Simulation summary

- Ga3As2P (P3m1): PET-MAD-S 1.6+D3(BJ) (machine-learned potential) bulk modulus 70 GPa
- NaLiFe2F7 (Imma): PBE+U formation energy -2.80 eV per atom
- Co2PF (R-3m): DFT (PBEsol) volume 10.1 Å³ per atom
- diamond (carbon), -3% uniaxial strain along [001]: LCBOP (force field) lowest optical phonon at the zone centre (negative if imaginary) 907.1 cm⁻¹
- In4PAsSb2 (P3m1): RPBE calculated band gap 0.00 eV
- WMoS4, sheet: DFT (r2SCAN) electron affinity 4.25 eV
- Ba3ZrTi2O9 (Cmm2), +1.6% biaxial strain in the (100) plane: DFT (PBEsol) lattice constant a 5.647 Å, lattice constant b 17.37 Å, lattice constant c 4.225 Å, density 5.953 g/cm³, mean distance to the nearest neighbour 2.118 Å, shortest distance from Ba to its first shell of neighbours 2.813 Å
- TaMo3S6Se2 (Pm): DFT (r2SCAN) (remark: doubtful) density of states within about 0.4 eV of the Fermi level 0.238 states/eV per atom
- Li2CdSnGa2 (R3m): DFT (LDA) (remark: doubtful: it includes the strain energy of another functional's geometry) formation energy -0.20 eV per atom
- YSc2AlN4 (Cccm): DFT (r2SCAN) (remark: doubtful) mean electron effective mass 0.29 electron masses
- ZrHf3Si8 (Amm2): DFT (PBEsol) (remark: doubtful: it includes the strain energy of another functional's geometry) formation energy -0.68 eV per atom
- CoIO4 (Pnma): PBE+U largest spin moment on one atom 2.920 μB
- TiSn3Se8 (P2/m), +2.25% biaxial strain in the (100) plane: PBE+D3(BJ) volume 24.7 Å³ per atom
- MnCoNi6 (P4/mmm), -0.8% biaxial strain in the (001) plane: SevenNet-0 (machine-learned potential) volume 11.0 Å³ per atom
- AuPd2Ge (Fm-3m): DFT (PBE) density of states within about 0.2 eV of the Fermi level 0.603 states/eV per atom, mean Fermi velocity 5.793 10⁵ m/s
- Au2BiSbS4 (Cc), +1.5% uniaxial strain along [001]: DFT (PBE) (remark: doubtful: the cell may not be fully relaxed) calculated smallest direct gap 1.591 eV
- W3CrFe8 (P3m1): SevenNet-0 (machine-learned potential) shear modulus (Hill average) 81.12 GPa, Young's modulus (Hill average) 220.3 GPa, elastic constant C11 397.0 GPa, elastic constant C12 205.9 GPa, elastic constant C13 188.5 GPa, elastic constant C33 364.8 GPa
- Li8GeO6 (R-3): SevenNet-0+D3(BJ) (machine-learned potential) volume 7.9 Å³ per atom [measured: Li8GeO6 (P63cm): volume 9.37 Å³/atom (diffraction)]
- ScTaO4 (scandium tantalate) (I-4m2): DFT (LDA) elastic constant C13 132.0 GPa, elastic constant C33 196.8 GPa, elastic constant C44 31.34 GPa, Poisson's ratio (Hill average) 0.363, longitudinal speed of sound in a polycrystal 6.484 km/s, transverse speed of sound in a polycrystal 3.005 km/s
- Fe3Co2Pd5 (C2/m), +1.6% biaxial strain in the (100) plane: DFT (PBE) volume 13.9 Å³ per atom
- LiIrIn2 (Fm-3m): DFT (PBE) volume 17.4 Å³ per atom [measured: volume 16.88 Å³/atom (diffraction)]
- ferroelectric lithium tantalate (R3c): DFT (PBE) calculated smallest direct gap 3.686 eV [measured: smallest direct gap 4.9 eV (298 K)]
- In3P2As (P3m1), -1.5% biaxial strain in the (0001) plane: DFT (r2SCAN) volume 26.1 Å³ per atom
- wurtzite GaN (P63mc): hybrid DFT (HSE06) calculated smallest direct gap 2.763 eV [measured: band gap 3.39 eV (300 K)]